| crystal | symmetry | system | expt. | method | result |
|---|---|---|---|---|---|
| SrCuO6I | P312 | +1.5% uniaxial strain along [1-100], other dimensions held | - | AM05 | largest spin moment on one atom 0.000 μB |
| Bi6Ca4O13 | Amm2 | - | band gap 2.82 eV (powder, diffuse reflectance) | HSE06 | calculated smallest direct gap 2.934 eV |
| AuN2SiTi4 | P-6m2 | - | - | LDA | formation energy -1.45 eV/atom |
| GaNiPdZr | F-43m | on the lattice of ZrPdNiSn | - | r2SCAN+rVV10 | net magnetic moment 0.00 μB/atom |
| Ca3Cu2FeO6 | C2/m | - | - | AM05 | net magnetic moment 0.28 μB/atom |
| Cd4Mg2SSe4Te | C2/m | -1.5% biaxial strain in the (001) plane | - | r2SCAN | lattice constant a 6.838 Å; lattice constant b 11.84 Å; lattice constant c 6.978 Å; density 6.054 g/cm³; mean distance to the nearest neighbour 2.736 Å; shortest distance from Se to its first shell of neighbours 2.734 Å |
| GeIrNb | P-6m2 | - | - | HISS+SOC | calculated band gap 0.00 eV |
| alpha-GeTe | - | +2.25% shear strain between [0001] and [1-100] | - | SCAN | energy relative to the unstrained cell 2.106 meV/atom; shear stress 0.970 GPa |